DFT results

crystal; symmetry; system; method; remark; result; experiment
BaCdSbF; P4/nmm, No. 129; on the lattice of BaCdAsF; HSE06@PBE; -; calculated lowest direct bandgap 0.925 eV; -
ScAlN2; P3m1; -; SevenNet-0 (machine-learned potential); -; "Hill-averaged shear modulus GH 60.45 GPa; aggregate Young's modulus Y (VRH) 160.5 GPa; c11 233.4 GPa; c12 99.60 GPa; c13 120.0 GPa; c33 258.6 GPa"; -
wurtzite BeS; P6₃mc, No. 186; at 10 GPa; PET-OMat-S (machine-learned potential); -; cell volume per atom 13.3 A^3/atom; -
intermetallic Li₄Au₂AgAl; R3̄m, No. 166; -; MACE-MPA-0 (machine-learned potential); -; cell volume per atom 15.2 A^3/atom; -
yttrium scandium indium oxide (YScIn₂O₆); P3̄m1, No. 164; -; MACE-MPA-0 (machine-learned potential); -; cell volume per atom 14.0 A^3/atom; -
intermetallic Mg₁₀TlIn; C2, No. 5; -1.2% biaxial strain in the (001) plane; PET-MAD-S 1.6 (machine-learned potential); -; "total energy per atom referenced to zero strain 1.404 meV/atom; average in-plane stress (tensile positive) -0.819 GPa"; -
gold copper iodide (AuCu₂I₃); P3m1, No. 156; -; LDA; -; electron effective mass 0.12 mₑ; -
HfSiGe₂; P4̄m2, No. 115; -; PBEsol; -; "density of states within about 0.2 eV of the Fermi energy 0.505 states/eV per atom; average vF 3.242 10⁵ m/s"; -
Tl₁₂NFBr₈; P4/m, No. 83; +4.5% shear strain between [001] and [100]; HSE06@PBE; -; calculated lowest direct bandgap 1.701 eV; -
magnesium zinc tin oxide (MgZn₃SnO₆); R3m, No. 160; +0.5% uniaxial strain along [1-100]; SevenNet-l3i5 (machine-learned potential); -; cell volume per atom 12.4 A^3/atom; -
NaLuBiI; P4/mmm; -; PBE; "doubtful; without LO-TO splitting"; highest-frequency Γ mode without LO–TO splitting 166 1/cm; -
Ge₈S₃Se₂Te₃; C2/m, No. 12; at 6 GPa; PBEsol; -; cell volume per atom 20.4 A^3/atom; -
platinum germanide (PtGe₂); P6/mmm, No. 191; -; PBEsol; -; formation energy 0.20 eV per atom; -
ordered Al₀.₅Ga₀.₅N; Amm2, No. 38; -; PBE+D4; -; calculated lowest direct bandgap 1.609 eV; -
lead tin titanium oxide (Pb₂SnTiO₆); P4/mmm, No. 123; -; PBE; doubtful; electron effective mass 0.75 mₑ; -
lead tin oxide (PbSnO₂); P4mm, No. 99; -; optB88-vdW; -; lowest ω_opt(Γ) (< 0 if imaginary) 93.16 1/cm; -
hafnium oxide (HfO₂); I4/m, No. 87; -; PBEsol; -; "calculated density 8.394 g cm⁻³; mean nearest-neighbor separation 1.973 angstrom; a 9.170 angstrom; c-axis length 3.961 angstrom; avg. NN distance at the Hf site (4 neighbors) 2.006 angstrom"; HfO2 (phase not stated): density 10.108 g/cm³ (X-ray diffraction)
intermetallic NiCoIn; P3m1, No. 156; -; PBEsol; -; formation energy 0.06 eV per atom; -
zirconium palladium aluminum chloride (Zr₂Pd₃AlCl₂); I4̄m2, No. 119; at 1 GPa; r2SCAN+D3(BJ)-ATM; -; density of states within about 0.2 eV of the Fermi energy 0.466 states/eV per atom; -
scandium yttrium nitride (Sc₅Y₂N₇); R3̄m, No. 166; -; PBE; -; cell volume per atom 12.4 A^3/atom; -
hexagonal-diamond Ge; P6₃/mmc, No. 194; +1% uniaxial strain along [11-20]; SCAN; -; cell volume per atom 23.1 A^3/atom; unstrained Ge (Fd-3m): volume 22.64 Å³/atom (298 K, diffraction)
P2Se3; P21/c; -; PBE+D3(BJ); without LO-TO splitting; highest-frequency Γ mode without LO–TO splitting 363 1/cm; -
molybdenum rhenium sulfide (Mo₂ReS₆); P3m1, No. 156; +3% biaxial strain in the (0001) plane; PBE+D3(BJ); -; strain component in the direction normal to (0001) -2.116 %; -
ordered Hf₀.₂Ti₀.₈Se₂; P3̄m1, No. 164; +1.5% uniaxial strain along [1-100], other dimensions held; PBE+D3(BJ); -; "density of states within about 0.4 eV of the Fermi energy 0.295 states/eV per atom; total energy per atom referenced to zero strain 1.565 meV/atom; uniaxial normal stress (compression negative) 1.724 GPa"; -